Simulation summary

HSE12 run on MnLaF₅ (C2/c), neutral F-site vacancy (V_F) (next to 1 La and 1 Mn), 28-atom cell (remark: not the ground state; doubtful: the run may have ended in a false, metastable or unconverged electronic or spin state) finished: net spin moment of the cell = 19 μB
r2SCAN run on Sn₂Ge₂S₃Se₅, atomically thin sheet finished: calculated widest gap near the Fermi level = 0.699 eV, calculated gap between filled and empty levels = 0.699 eV
r2SCAN run on Zr₃O (P6₃22) finished: lattice constant a = 5.651 Å, lattice constant c = 5.196 Å [observed: Zr3O (P6322): a = 5.617, c = 5.185 Å (powder, doped, neutron diffraction)]
r2SCAN run on Au₂Rh₂Sr₄CN (I4/mmm) finished: density of states within about 0.4 eV of the Fermi level = 0.300 states/eV per atom, shear modulus (Hill average) = 35.05 GPa, Young's modulus (Hill average) = 90.25 GPa, energy of mixing from Sr2RhAuN and Sr2RhAuC in the P4/mmm structure = -32.39 meV/atom, Poisson's ratio (Hill average) = 0.287, longitudinal speed of sound in a polycrystal = 4.028 km/s
HSE06 run on Cu2CrGaO4 (C2/m), Pb substituting for Cu, 1 in 8 (remark: doubtful) finished: calculated widest gap near the Fermi level = 1.035 eV, net spin moment of the cell = 0.000 μB, largest spin moment on one atom = 2.862 μB [observed: CuGa0.5Cr0.5O2 (alloy, rhombohedral delafossite, R-3m): optical gap 3.2 eV (film, 10 K, UV-Vis transmittance)]
r2SCAN run on MnCrTi₂O₈ (Cm) finished: bulk modulus = 194 GPa
SevenNet-0 (machine-learned potential) run on ZnAuPd₃ (C2/c) finished: bulk modulus = 157 GPa
PBEsol run on CdK₂SbH (P2₁/m), (100) surface plane, 7.1 Å film finished: surface energy = 0.15 J/m2
PBEsol run on Ga₁₁ScGe₆O₃₀ (P1) (remark: doubtful: the cell isn't fully relaxed) finished: bulk modulus = 162 GPa
r2SCAN run on Ni₄Ta₅P₄ (P1̄), neutral P-site vacancy (V_P), 26-atom cell finished: mean outward shift of the defect site's first shell of neighbours = -0.078 Å, largest shift of a host atom = 0.094 Å
PBEsol run on Sn₃Cu₂Au (P3̄m1) finished: formation energy = -0.13 eV/atom
BLYP run on AlFe₂W (P4/mmm), (110) surface plane, 8.1 Å film finished: density of states within about 0.2 eV of the Fermi level = 0.686 states/eV per atom